Task: estimate the DFT-LDA result for ZnGaAlO4 [R3m] (+3.38% shear strain between [11-20] and [1-100]).
Answer: theoretical band gap 1.91 eV

Q: What does r2SCAN+rVV10 give for monoclinic CuC₅N₃H₄S [#4] (P = 4 GPa)?
A: The theoretical band gap is 1.38 eV.

Task: estimate the GLLB-SC result for rhombohedral ordered In₀.₅Al₀.₅P₀.₅As₀.₅ [#160] ([11̄00], [0001] shear strain component = +6.75%).
Answer: theoretical band gap 1.44 eV

Task: estimate the r2SCAN meta-GGA result for orthorhombic PbCl₂ (uniaxial strain ∥ [100]: +1.6%).
Answer: theoretical band gap 4.31 eV
When unstrained PbCl2 (orthorhombic, Pnma) is measured, the band gap is 4.88 eV (298 K).

Q: What does PBE0@PBE give for GeSi2O6 [C2] (-3% uniaxial strain along [100])?
A: The theoretical band gap is 7.13 eV.

Task: estimate the WC result for trigonal ordered Ga₀.₇₅Al₀.₂₅N [#156] (uniaxial strain ∥ [0001]: +1.6%).
Answer: theoretical band gap 2.17 eV
Measurements on Ga0.75Al0.25N (alloy, P63mc) find a band gap of 3.95 eV (film, 106 nm, 300 K, spectroscopic ellipsometry).

Q: What does r2SCAN meta-GGA give for hexagonal K₆ZnSe₄ [#186] (biaxially strained by +1.5% in the (0001) plane, cell otherwise fixed)?
A: The theoretical band gap is 2.03 eV.

Q: What does DFT (PBEsol) give for monoclinic In₂AlAs₃ [#9]?
A: The theoretical band gap is 0.34 eV.

Q: What does GW (G0W0@PBE) give for wurtzite AlAs?
A: The theoretical band gap is 2.37 eV.
Measurements on AlAs (F-43m) find a band gap of 2.16 eV.

Q: What does PBE0 give for YInAlN3 [P-3m1] (P-3m1 order with 33% unlike pairs)?
A: The theoretical band gap is 3.13 eV.

Task: estimate the revPBE result for LaLuO3 [P3m1] (+4.5% shear strain between [0001] and [1-100]).
Answer: theoretical band gap 4.14 eV
As measured, unstrained LaLuO3 (perovskite, Pnma) has an optical gap of 5.6 eV.

Q: What does DFT (PBEsol) give for Si7C4Ge3 [Imm2] (+3% biaxial strain in the (001) plane, other dimensions held)?
A: The theoretical band gap is 0.00 eV.

Q: What does HSE06@PBE give for trigonal ordered Ga₀.₅Al₀.₅N [#156]?
A: The theoretical band gap is 4.22 eV.

Q: What does PBE0 give for TiSi2GeO8 [P-1] (at 4 GPa)?
A: The theoretical band gap is 4.29 eV.

Task: estimate the HSE06@PBE result for tetragonal Cd₂ZnS₃ [#119] (biaxially strained by +3% in the (001) plane, cell otherwise fixed).
Answer: theoretical band gap 2.03 eV

Q: What does MS2 give for tetragonal ordered Sn₀.₅Si₀.₅O₂ [#82] (cell parameters taken from GeSiO₄)?
A: The theoretical band gap is 3.60 eV.

Task: estimate the AM05 result for monoclinic ordered Si₂.₅Ge₀.₅N₄ [#9] ([001], [010] shear strain component = +6.75%).
Answer: theoretical band gap 4.05 eV

Q: What does PBE0@PBE give for tetragonal YAgTe₂ [#113] (uniaxial strain ∥ [110]: +2%)?
A: The theoretical band gap is 2.26 eV.

Task: estimate the GW (G0W0@PBE) result for InBr [Cmcm].
Answer: theoretical band gap 1.35 eV
As measured, it has a band gap of 2.13 eV (an indirect exciton gap, at 2 K, by wavelength-modulated absorption, on a single crystal).

Q: What does GW (G0W0@PBE) give for h-BN [P63/mmc]?
A: The theoretical band gap is 4.87 eV.
When it is measured, the band gap is 6.4 eV (hexagonal, approximate).

Q: What does HSE06 hybrid DFT give for trigonal ordered Mg₀.₅Cd₀.₂₅Zn₀.₂₅O [#156] (P3m1-ordered, unlike-pair fraction 20%)?
A: The theoretical band gap is 2.22 eV.

Q: What does vdW-DF2 give for trigonal PtTe₂ [#164] (remark: doubtful: it relaxed to a cell whose proportions differ from the given one's by over 8%)?
A: The theoretical band gap is 0.00 eV.
Experiment gives PtTe2 (layered 1T, P-3m1) a band gap of 0.5 eV (monolayer, scanning tunneling spectroscopy).

Q: What does DFT (PBEsol) give for tetragonal ordered Hf₀.₂₅Zr₀.₇₅O₂ [#115] (uniaxial strain ∥ [001]: +2.4%)?
A: The theoretical band gap is 4.13 eV.

Task: estimate the HSE06@PBE result for monoclinic ZrO₂ (uniaxial strain ∥ [010]: +2%).
Answer: theoretical band gap 5.61 eV
In the lab, unstrained ZrO2 (P21/c) shows a band gap of 5.5 eV.